Calculated properties

At the PET-OMat-S (machine-learned potential) level, spinel CdIn2Se4 in Fd-3m shows a compression modulus of 51 GPa.

At the DFT (r2SCAN) level, Ga$_{3}$PAs$_{2}$ in I-4m2, No. 119 shows a ΔH$_{f}$ of -0.47 eV atom⁻¹.

According to MACE-MPA-0 (machine-learned potential), SiGe in P-3m1 has a volume of 21.9 Å³ per atom.

According to DFT-PBE, TaMoN$_{2}$ in P3m1, No. 156 has a near-Fermi-level density of states (DOS, window half-width ≈ 0.2 eV) of 0.594 states/eV per atom.

At the DFT (r2SCAN) level, a sheet of GeSe (strained +1.5% along both in-plane axes) shows an electron affinity χ of 3.49 eV.

According to DFT-PBEsol, SiC in P-6m2, No. 187 (under uniaxial strain of +1% in the [1-100] direction) has an electron band mass of 0.39 m₀. In experiments on unstrained SiC (phase not stated), the electron mass is 0.6 m_e.

According to PBE+D3(BJ), TiPt$_{3}$SSe$_{7}$ in Pm, No. 6 (at a pressure of 4 GPa) (remark: doubtful) has a near-Fermi-level density of states (DOS, window half-width ≈ 0.4 eV) of 0.266 states/eV per atom.

At the vdW-DF-C09 level, MnBr$_{2}$ in C2/m, No. 12 (at a pressure of 0.5 GPa) shows a theoretical band gap of 1.47 eV. Measurements on MnBr2 (P-3m1) find a band gap of 5.1 eV (film, 2 layers, 1.7 K, scanning tunnelling spectroscopy).

According to SevenNet-0 (machine-learned potential), WVO$_{4}$ in Cmmm, No. 65 (remark: doubtful: it relaxed to a cell whose proportions differ from the given one's by over 8%) has a volume of 11.5 Å³ per atom.

According to DFT-PBE, Mo$_{2}$Nb$_{2}$CN$_{3}$ in P3m1, No. 156 has a theoretical band gap of 0.00 eV.

At the PW91 level, L12 Pd$_{3}$Au shows a near-Fermi-level density of states (DOS, window half-width ≈ 0.2 eV) of 1.318 states/eV per atom.

At the DFT-PBE level, LiSbTi$_{2}$S$_{6}$ in R3, No. 146 (+1.5% uniaxial deformation along [0001], cell otherwise fixed) shows an electron band mass of 1.10 m₀.

According to DFT-PBEsol, AuPdSn2 in P-31m (on the lattice of AuCuSn2) (remark: doubtful) has a near-Fermi-level density of states (DOS, window half-width ≈ 0.4 eV) of 0.398 states/eV per atom.

According to RPBE, AuIn$_{2}$Sn$_{2}$ in Aea2, No. 41 (remark: doubtful) has a near-Fermi-level density of states (DOS, window half-width ≈ 0.2 eV) of 0.424 states/eV per atom.

According to PET-OMat-S (machine-learned potential), Ga$_{7}$N$_{2}$P$_{5}$ in R3m, No. 160 (+1.5% (0001) biaxial strain, out-of-plane dimension fixed) has an E$_{strain}$ of 4.975 meV atom⁻¹ and an average of the two in-plane principal stresses (tension taken as positive) of 2.840 GPa.

At the Tersoff (force field) level, GeSi$_{7}$ in C2/m, No. 12 (+0.75% biaxial strain parallel to (010)) shows an E$_{strain}$ of 1.408 meV atom⁻¹ and an average of the two in-plane principal stresses (tension taken as positive) of 1.452 GPa.

According to PET-OMAD-S (machine-learned potential), Cd4SSeTe2 in Pm (+1.2% biaxial strain in the (001) plane) has an E$_{strain}$ of 1.763 meV atom⁻¹ and an average of the two in-plane principal stresses (tension taken as positive) of 0.777 GPa.

According to DFT-PBEsol, AgBiO$_{2}$ in P4mm, No. 99 (remark: doubtful: the cell is unstable against strain in DFT) has a c$_{11}$ of 68.55 GPa, a c$_{12}$ of 148.8 GPa, a c$_{13}$ of 42.86 GPa, a c$_{33}$ of 54.77 GPa and a c$_{44}$ of 11.10 GPa.

At the DFT-PBEsol level, Al$_{2}$PSb in R3m, No. 160 shows a volume of 24.6 Å³ per atom.

According to PBE+D3(BJ), V2W2SSe7 in P3m1 (on the lattice of Nb2W2SSe7) has a theoretical band gap of 0.00 eV.

At the GW (G₀W₀@PBE) level, β-NaS (at a pressure of 4 GPa) shows a theoretical E$_{g}$ (direct) of 2.971 eV.

According to DFT (LDA), VC in Fm-3m, No. 225 (at the lattice parameters of TiC) (remark: without LO-TO splitting) has a highest optical phonon frequency at Γ of 446 cm^-1.

At the PW91 level, a sheet of Sb$_{2}$S$_{3}$ (in-plane uniaxial ε = +2%, ⊥ shortest lattice translation, other dimensions kept constant) shows a theoretical band gap of 1.25 eV.

At the DFT (LDA) level, WPtSe4 in Pmn21 shows a ΔH$_{f}$ of -0.22 eV atom⁻¹.